DFT results

Experimentally, B6P (R-3m) has a Debye temperature of 1160 K (boron carbide type, from elastic constants, sound velocities).
Task: estimate the MS2 result for rhombohedral B6P (#166).
Answer: longitudinal velocity of sound 13.7 km/s, transverse sound velocity 8.90 km/s and Debye temp. 1416 K

Measurements on I (Cmce) find a Debye temperature of 106 K (calorimetric, fitted to heat capacity curve).
Task: estimate the r2SCAN+D3 result for orthorhombic I.
Answer: longitudinal velocity of sound 2.14 km/s, transverse sound velocity 1.27 km/s and Debye temp. 109 K

In experiments on GaAgS2 (I-42d), the Debye temperature is 255 K.
Task: estimate the rev-vdW-DF2 result for chalcopyrite GaAgS2 (#122).
Answer: longitudinal velocity of sound 4.40 km/s, transverse sound velocity 2.00 km/s and Debye temp. 238 K

Task: estimate the revPBE result for tetragonal YLiF4.
Answer: longitudinal velocity of sound 5.47 km/s, transverse sound velocity 2.89 km/s and Debye temp. 409 K

In experiments on B4C (R-3m), the longitudinal speed of sound is 13.49 km/s (ceramic, hot pressed, 99.5% dense, ultrasonic), the transverse speed of sound is 8.65 km/s (ceramic, hot pressed, 99.5% dense, ultrasonic) and the Debye temperature is 1300 K (rhombohedral).
Task: estimate the PBE+D3 result for rhombohedral B4C.
Answer: longitudinal velocity of sound 13.7 km/s, transverse sound velocity 8.41 km/s and Debye temp. 1419 K

In the lab, Pd2HfAl (Fm-3m) shows a Debye temperature of 177 K (cubic Heusler, calorimetric, heat capacity).
Q: What does PBE+D3 give for Heusler Pd2HfAl (Fm-3m)?
A: The longitudinal velocity of sound is 4.31 km/s, the transverse sound velocity is 1.47 km/s and the Debye temp. is 196 K.

Measurements on AlTi3C2 (P63/mmc) find a longitudinal speed of sound of 8880 m/s (312 MAX phase), a transverse speed of sound of 5.44 km/s (polycrystal, ultrasonic pulse-echo) and a Debye temperature of 765 K (312 MAX phase, calorimetric).
Q: What does optB88-vdW give for α-AlTi3C2?
A: The longitudinal velocity of sound is 8.78 km/s, the transverse sound velocity is 5.46 km/s and the Debye temp. is 766 K.

When Ag3Ba4Ge20 (Pm-3n) is measured, the Debye temperature is 231 K (type-I clathrate, diffraction, powder XRD ADPs).
Q: What does vdW-DF2 give for cubic Ag3Ba4Ge20 (#223)?
A: The longitudinal velocity of sound is 3.24 km/s, the transverse sound velocity is 1.54 km/s and the Debye temp. is 170 K.

As measured, ZnS (F-43m) has a longitudinal speed of sound of 5.38 km/s (sphalerite, isotropic polycrystal average), a transverse speed of sound of 2.776 km/s (295 K, Voigt-Reuss-Hill average of measured elastic constants) and a Debye temperature of 315 K (cubic, 300 K).
Q: What does r2SCAN+rVV10 give for cubic ZnS?
A: The longitudinal velocity of sound is 5.54 km/s, the transverse sound velocity is 2.91 km/s and the Debye temp. is 356 K.

Task: estimate the DFT-r2SCAN result for orthorhombic NiYC2 (#38).
Answer: longitudinal velocity of sound 7.21 km/s

As measured, Pd2BaAs2 (ThCr2Si2-type tetragonal, I4/mmm) has a Debye temperature of 137 K (single crystal, calorimetric, specific heat).
Task: estimate the r2SCAN+D4 result for ThCr2Si2-type Pd2BaAs2 (#139).
Answer: longitudinal velocity of sound 4.03 km/s, transverse sound velocity 2.17 km/s and Debye temp. 260 K

Measurements on Ni2YB2C (I4/mmm) find a Debye temperature of 490 K (calorimetric, specific heat).
Q: What does rVV10 give for tetragonal Ni2YB2C (#139)?
A: The longitudinal velocity of sound is 6.76 km/s, the transverse sound velocity is 3.48 km/s and the Debye temp. is 517 K.

When Ni2HfSn (Fm-3m) is measured, the Debye temperature is 280 K (Heusler).
Task: estimate the AM05 result for full-Heusler Ni2HfSn (Fm-3m).
Answer: longitudinal velocity of sound 4.62 km/s, transverse sound velocity 2.19 km/s and Debye temp. 294 K

In experiments on In3La (Pm-3m), the Debye temperature is 170 K (AuCu3 type, calorimetric, specific heat).
Q: What does rev-vdW-DF2 give for cubic In3La (#221)?
A: The longitudinal velocity of sound is 3.50 km/s, the transverse sound velocity is 1.95 km/s and the Debye temp. is 216 K.

Experimentally, Cr2CdSe4 (Fd-3m) has a Debye temperature of 360 K (spinel, 90 K).
Task: estimate the LAK result for Cr2CdSe4 spinel.
Answer: longitudinal velocity of sound 4.44 km/s, transverse sound velocity 2.30 km/s and Debye temp. 264 K

Experiment gives InCuS2 (I-42d) a Debye temperature of 273 K (calorimetric, low-temperature heat capacity).
Task: estimate the rev-vdW-DF2 result for roquesite (InCuS2).
Answer: longitudinal velocity of sound 4.64 km/s, transverse sound velocity 2.28 km/s and Debye temp. 271 K